First-principles data

Cs2NaInCl6 (space group Fm-3m), +1.6% biaxial strain in the (001) plane / DFT-PBEsol / calculated band gap Eg 3.04 eV [lab value: unstrained Cs2NaInCl6 (Fm-3m): optical gap 4.9 eV (powder, UV-vis absorption)]
trigonal Te (space group P3221), +3.6% uniaxial strain along [0001], other dimensions held / rev-vdW-DF2 / lowest ω_opt(Γ) (< 0 if imaginary) 75.56 cm-1
orthorhombic AgGaSeS (space group I2₁2₁2₁, No. 24), -1% equibiaxial strain in (001) / GLLB-SC / effective mass of electrons 0.14 m_e
trigonal In₃PAs₂ (space group P3m1, No. 156) / B3LYP / calculated band gap Eg 0.67 eV [lab value: In3PAs2 (alloy, F-43m): band gap 0.7 eV (0 K, transmission edge and photoluminescence)]
In4TeSeS2 (space group P3m1) / rVV10 / bulk modulus 29 GPa
TaCoCu (space group Cmcm) / EAM (force field) (remark: without LO-TO splitting) / highest phonon wavenumber at q = 0 (without LO–TO splitting) 390 cm-1
tetragonal Ca₂HfVO₆ (space group P4/mmm, No. 123) / PET-OMat-S (machine-learned potential) / volume per atom 12.7 Å³/atom
trigonal Cd₄SSeTe₂ (space group P3m1, No. 156), P3m1 atomic arrangement with 30% mixed pairs / LAK (remark: doubtful: it includes the strain energy of another functional's geometry) / formation energy per atom -0.71 eV per atom